We ran r2SCAN on BiPb2 in Immm, orthorhombic and found that its formation energy is 0.07 eV/atom.
We ran r²SCAN+rVV10 on BiKNa2 in Fm-3m, cubic and found that its formation energy is -0.53 eV/atom.
When cubic O3SrV is calculated with r2SCAN, the formation energy is -3.04 eV/atom.
When cubic cesium germanium chloride is calculated with r2SCAN, the formation energy is -1.50 eV/atom.
When GaAl3N4 in I-42m is calculated with r2SCAN, the formation energy is -1.37 eV/atom.
When zinc-blende gallium antimonide is calculated with r²SCAN+rVV10, the formation energy is -0.21 eV/atom. In the lab, it shows a formation enthalpy of -41.9 kJ/mol.
We ran r2SCAN on wurtzite ZnS in P63mc and found that its formation energy is -0.98 eV/atom. Experimentally, ZnS (phase not stated) has a formation enthalpy of -205.98 kJ/mol (298.15 K).
We ran r2SCAN on lanthanum nickel manganite (La2NiMnO6) in Fm-3m, cubic and found that its formation energy is -2.81 eV/atom.